Computed values

1. hexagonal TaMo3S8 in P-6m2, #187, biaxially strained by +3% in the (0001) plane: GFN1-xTB (tight binding) (remark: doubtful: it relaxed to a cell whose proportions differ from the given one's by over 8%) DOS near E_F (about ±0.4 eV) 0.236 states/eV per atom, E_strain 18.35 meV/atom, average in-plane stress (tensile positive) 5.191 GPa
2. trigonal ordered CuCl0.5Br0.5 in P3m1, #156: DFT (PBE) unit cell dimension a 3.943 Å, unit-cell edge length c 19.52 Å, ρ_calc 4.595 g/cm³, ⟨d_NN⟩ 2.391 Å, minimum distance from Cu to its nearest neighbors 2.330 Å, maximum distance from Cu to its first-shell neighbors 2.492 Å
3. monoclinic ordered Mg0.25Zn0.75Se in Pm, #6: DFT (PBE) electron effective mass m* 0.12 m₀
4. rhombohedral MnCoC2O6 in R-3, #148, biaxially strained by -0.75% in the (0001) plane: PET-OMat-S (machine-learned potential) atomic volume 10.1 A^3/atom
5. willemite-II trisilicon tetranitride, ε_[001] = -1.5%, uniaxial: DFT (PBE) E_strain 1.658 meV/atom, uniaxial stress (tension positive) -3.601 GPa
6. orthorhombic Co2PtRh in Cmmm, #65: DFT (PBE) DOS near E_F (about ±0.2 eV) 1.347 states/eV per atom, average electron speed at the Fermi level 3.067 10⁵ m/s, spin polarization near E_F -45.42 %, maximum atom-resolved spin moment 1.865 Bohr magnetons, direction-averaged Drude plasma frequency 6.496 eV, (ρλ)_avg over directions 5.469 10⁻¹⁶ Ω m²
7. trigonal carborundum in P3m1, #156: DFT (PBE) calculated min. direct gap 2.576 eV [measured: SiC (3C, F-43m): smallest direct gap 6.0 eV (298 K)]
8. rhombohedral Pb3CdS4 in R-3m, #166: PET-OMat-S (machine-learned potential) formation energy per atom -0.53 eV atom⁻¹
9. monoclinic EuB2S4 in P21/c, #14: PBE+U unit cell dimension a 6.499 Å, unit cell dimension b 14.21 Å, unit-cell edge length c 6.136 Å, conventional unit cell angle β 109.5 degrees [measured: a = 6.433, b = 14.099, c = 6.073 Å (crystal structure determination, on the paper's own axes)]
10. monoclinic Y2Sc4InN7 in Cm, #8, ε_[100] = -0.75%, uniaxial: DFT (LDA) unit cell dimension a 14.03 Å, unit cell dimension b 3.249 Å, unit-cell edge length c 7.932 Å, ρ_calc 5.657 g/cm³, ⟨d_NN⟩ 2.226 Å, minimum distance from Sc to its nearest neighbors 2.189 Å
11. T-phase silver metaniobate: MACE-MPA-0 (machine-learned potential) atomic volume 12.7 A^3/atom [measured: AgNbO3 (Pbcm): volume 12.15 Å³/atom (292 K, diffraction)]
12. Ga4PAsSb2 in P1, P1 order with 58% unlike pairs: DFT (PBE) atomic volume 25.9 A^3/atom
13. cubic Eu2PtAu in Fm-3m, #225, biaxially strained by -1.2% in the (001) plane: DFT (PBEsol) average electron speed at the Fermi level 2.206 10⁵ m/s, maximum atom-resolved spin moment 6.513 Bohr magnetons, E_strain 1.879 meV/atom, average in-plane stress (tensile positive) -1.127 GPa
14. MgZnO2 in Pmn21, -2% biaxial strain in the (001) plane: PET-OMAD-S (machine-learned potential) atomic volume 11.6 A^3/atom
15. monoclinic Si4CSn3 in Pm, #6: DFT (r2SCAN) unit cell dimension a 5.649 Å, unit cell dimension b 3.869 Å, unit-cell edge length c 8.039 Å, ρ_calc 4.541 g/cm³, ⟨d_NN⟩ 2.240 Å, conventional unit cell angle β 90.62 degrees
16. tetragonal TaVS8 in P422, #89: PET-OMat-S (machine-learned potential) atomic volume 17.9 A^3/atom
17. orthorhombic Hf3Si3N8 in Imm2, #44, pressurized to 16 GPa: DFT (r2SCAN) unit cell dimension a 5.610 Å, unit cell dimension b 6.066 Å, unit-cell edge length c 8.571 Å, ρ_calc 8.331 g/cm³, ⟨d_NN⟩ 1.838 Å, minimum distance from Hf to its nearest neighbors 1.993 Å
18. FePtNi2 in C2/m: LAK atomic volume 13.0 A^3/atom
19. tetragonal MnCoNi6 in P4/mmm, #123, ε_[001] = -1%, uniaxial: MEAM (force field) atomic volume 11.1 A^3/atom
20. rock-salt titanium(III) nitride: SCAN atomic volume 9.5 A^3/atom [measured: volume 9.49 Å³/atom (diffraction)]
21. GaAlP2 in P3m1: DFT (PBEsol) lowest zone-centre optic mode frequency (negative when imaginary) 85.83 cm-1, average high-frequency dielectric constant 9.444, directionally averaged long-wavelength refractive index 3.073
22. rhombohedral strontium nitride chloride in R-3m, #166, -4.5% biaxial strain in (0001), no Poisson relaxation: HSE06@PBE calculated band gap 2.95 eV
23. MoTe2, sheet: DFT (PBE) (remark: without LO-TO splitting) highest optical phonon frequency at Γ 286 cm-1
24. Nb5MoC3N3 in P3m1, +0.75% biaxial strain in the (0001) plane: DFT (r2SCAN) DOS near E_F (about ±0.4 eV) 0.428 states/eV per atom, E_strain 2.434 meV/atom, average in-plane stress (tensile positive) 4.914 GPa